Formula & Space group & Case & experiment & Theory & Remark & Result \\
\hline
ScAlP$_2$ & P3m1, No. 156 & - & - & PET-OMat-S (machine-learned potential) & - & elastic stiffness c44 8.84 GPa; Poisson's ratio (Hill) 0.396; polycrystalline longitudinal elastic wave velocity v$_l$ 6.070 km/s; polycrystalline transverse sound velocity 2.519 km/s; θ$_D$ from the mean sound velocity 296.2 K \\
bismuth thiophosphate & I$\bar{4}$, No. 82 & - & - & PET-OMAD-S+D3(BJ) (machine-learned potential) & without LO-TO splitting & highest phonon wavenumber at q = 0 (without LO–TO splitting) 527 cm-1 \\
NbMo3N4 & P-3m1 & - & - & AM05+SOC & - & N(E) within ~0.2 eV of E$_F$ 0.458 states/eV per atom \\
anti-CdCl2-type Cs2O & R-3m & at 4 GPa & Cs2O (R-3m) at ambient pressure: volume = 33.10 Å³/atom (diffraction) & r2SCAN & - & volume 28 Å³/atom \\
ordered Sn$_{0.5}$Ge$_{0.5}$ScSbS$_4$ & C222, No. 21 & +4.5% biaxial strain parallel to (001) & - & HSEsol & - & calculated smallest direct gap 0.390 eV \\
WFe & Cmmm, No. 65 & under biaxial strain of -3.6% in the (001) plane, other dimensions fixed & - & MACE-MPA-0 (machine-learned potential) & - & energy relative to the unstrained structure 81.85 meV/atom; average in-plane stress (tensile positive) -31.18 GPa \\
orthorhombic dicalcium silicide & - & under +3.6% shear between [100] and [010] & unstrained Ca2Si (Pnma): band gap = 0.9 eV (298 K) & HSE06@PBE & - & calculated band gap 0.7 eV \\
YCu2Er & Fm-3m & - & - & SevenNet-l3i5 (machine-learned potential) & - & compression modulus 71 GPa \\
ordered CuGa$_{0.5}$Al$_{0.5}$O$_2$ & P$\bar{3}$m1, No. 164 & under biaxial strain of +3% in the (0001) plane, other dimensions fixed & - & r2SCAN & - & frequency of the lowest Γ-point optical mode (negative values denote imaginary frequencies) 66.05 cm-1 \\
gallium(II) sulfide & P$\bar{6}$m2, No. 187 & +3% biaxial strain parallel to (0001) & unstrained GaS (P63/mmc): smallest direct gap = 2.92 eV (modulated reflectance at room temperature) & r²SCAN+D3(BJ) & - & calculated smallest direct gap 1.445 eV \\
YGe2TaO8 & I-4m2 & - & - & MACE-MPA-0 (machine-learned potential) & - & elastic stiffness c44 71.51 GPa; Poisson's ratio (Hill) 0.321; polycrystalline longitudinal elastic wave velocity v$_l$ 6.848 km/s; polycrystalline transverse sound velocity 3.517 km/s; θ$_D$ from the mean sound velocity 508.1 K \\
CdHgZnTe$_3$ & Cc, No. 9 & - & - & PET-OMat-S (machine-learned potential) & - & enthalpy of formation -0.4 eV atom⁻¹ \\